DFT results

| compound | symmetry | system | theory | remark | result | measured |
|---|---|---|---|---|---|---|
| Zr2TiNb6 | Fmmm | at 9 GPa | r2SCAN meta-GGA | - | density of states within about 0.2 eV of the Fermi level 1.470 states/eV per atom | - |
| NaTl2TaO4 | Cm | - | DFT-LDA | doubtful: it includes the strain energy of another functional's geometry | energy of formation -2.01 eV/atom | - |
| AcHgO6I | P312 | +3% biaxial strain in the (0001) plane | SCAN+rVV10 | - | energy relative to the unstrained cell 17.87 meV/atom; mean in-plane stress, positive in tension 6.175 GPa | - |
| KAgZrF6 | P312 | - | DFT (PBEsol) | - | bulk modulus 22 GPa | - |
| K2H6PbO6 | R-3 | - | HSE06+BSE | - | binding energy of the lowest direct exciton 0.935 eV; energy of the lowest bright exciton 3.010 eV; refractive index at 589 nm with excitons 1.867 | - |
| ZrMo3S5Te3 | P3m1 | - | rVV10 | - | calculated band gap 0.00 eV | - |
| ScInN2 | R-3m | +1.5% biaxial strain in the (0001) plane, other dimensions held | vdW-DF-cx | - | calculated smallest direct gap 1.440 eV | - |
| MgLaPt | P4/nmm | - | MACE-MPA-0 (machine-learned potential) | - | bulk modulus 60 GPa | - |
| Cs2AuI | R-3m | - | vdW-DF2 | - | bulk modulus 10 GPa | - |
| zincblende CdSe | F-43m | +3% biaxial strain in the (111) plane | DFT-LDA | - | volume 27.8 Å³/atom | unstrained CdSe (P63mc): volume = 28.05 Å³/atom (diffraction) |
| wurtzite InAs | P63mc | +2% uniaxial strain along [11-20] | vdW-DF3-opt2 | - | volume 29.2 Å³/atom | unstrained InAs (F-43m): volume = 27.79 Å³/atom (diffraction) |
| D022 NbAl3 | I4/mmm | - | rev-vdW-DF2 | - | density of states within about 0.4 eV of the Fermi level 0.179 states/eV per atom | - |
| Hg2SeTe | P3m1 | +2.25% uniaxial strain along [1-100], other dimensions held | Stillinger-Weber (force field) | without LO-TO splitting | top optical phonon 203 cm-1 | - |
| Y4O4I3Br | Cm | - | r2SCAN+D3(BJ) | - | energy of formation -3.16 eV/atom | - |
| LaCoNiGa5 | Imm2 | - | DFT (PBEsol) | - | volume 16.5 Å³/atom | - |
| CaLiYIn | F-43m | on the lattice of CaLiScIn | HSE06 hybrid DFT | - | density of states within about 0.2 eV of the Fermi level 0.487 states/eV per atom; mean Fermi velocity 4.532 10⁵ m/s | - |